DFT (r2SCAN) run on ordered Cs1.5Rb0.5Te [P-4m2], at a pressure of 0.5 GPa finished: atomic volume = 55.8 Å^3/atom
DFT-LDA run on PbSiSn [P3m1] finished: atomic volume = 29.3 Å^3/atom
rev-vdW-DF2 run on PtB [P63/mmc] finished: atomic volume = 11.1 Å^3/atom [experiment: volume 9.91 Å³/atom (diffraction)]
DFT (r2SCAN) run on Br3K2Na [I4/mmm] finished: atomic volume = 33.1 Å^3/atom
PET-MAD-S 1.6 (machine-learned potential) run on CLu2S [P6_3/mmc] finished: atomic volume = 17.4 Å^3/atom
DFT (PBEsol) run on Al4GaNP4 [P1] finished: atomic volume = 17.9 Å^3/atom
MACE-MPA-0 (machine-learned potential) run on Mn2NiPt9 [P-3m1] finished: atomic volume = 15.0 Å^3/atom
DFT (r2SCAN) run on Cu2S5Sr2Th [C2/m] finished: atomic volume = 22.5 Å^3/atom
r2SCAN+rVV10 run on O2S3Sb2Sr2 [C2/m], -2.4% isotropic strain within the (001) plane finished: atomic volume = 20.8 Å^3/atom
DFT (r2SCAN) run on ordered Mg0.25Zn0.75S [P-4m2] finished: atomic volume = 20.3 Å^3/atom
DFT (PBEsol) run on CsS2Sc [P6_3/mmc], at a pressure of 6 GPa finished: atomic volume = 22.5 Å^3/atom
GFN1-xTB (tight binding) run on AlAsInP [R3m], at a pressure of 3 GPa finished: atomic volume = 22.7 Å^3/atom
DFT (r2SCAN) run on AlB4N5 [Imm2], at a pressure of 6 GPa finished: atomic volume = 6.6 Å^3/atom
hybrid DFT (HSE06) run on CoSi2 [I4/mcm] finished: atomic volume = 11.7 Å^3/atom [experiment: CoSi2 (Fm-3m): volume 12.87 Å³/atom (diffraction)]
DFT (PBEsol) run on AgCs2F6Ga [P-3m1] finished: atomic volume = 20.3 Å^3/atom
PET-MAD-S 1.6 (machine-learned potential) run on Cd2MgSe4Zn [Pm] finished: atomic volume = 26.6 Å^3/atom
TM run on SeZr2 [P6_3/mmc] finished: atomic volume = 21.5 Å^3/atom [experiment: SeZr2 (Pnnm): volume 19.98 Å³/atom (diffraction)]
DFT (PBEsol) run on In2LuN6Sc3 [P3m1] finished: atomic volume = 11.9 Å^3/atom
GFN1-xTB (tight binding) run on ordered W0.5Mo0.5Se2 [Cm] (remark: doubtful: it relaxed to a cell whose proportions differ from the given one's by over 8%) finished: atomic volume = 19.2 Å^3/atom
DFT (PBEsol) run on hexagonal CdS, +1% axial strain in the [11-20] direction finished: atomic volume = 24.9 Å^3/atom [experiment: unstrained CdS (P63mc): volume 25.12 Å³/atom (diffraction)]
DFT (r2SCAN) run on TaNiSi [C2/m] finished: atomic volume = 13.3 Å^3/atom
r2SCAN+D4 run on KAg2PTe4 [I-42m] finished: atomic volume = 31.7 Å^3/atom
SevenNet-0 (machine-learned potential) run on Al2HfO5 [C2/c] finished: atomic volume = 10.4 Å^3/atom
MS-PBEl run on Ge2NbSb2Zr [P4mm] finished: atomic volume = 19.9 Å^3/atom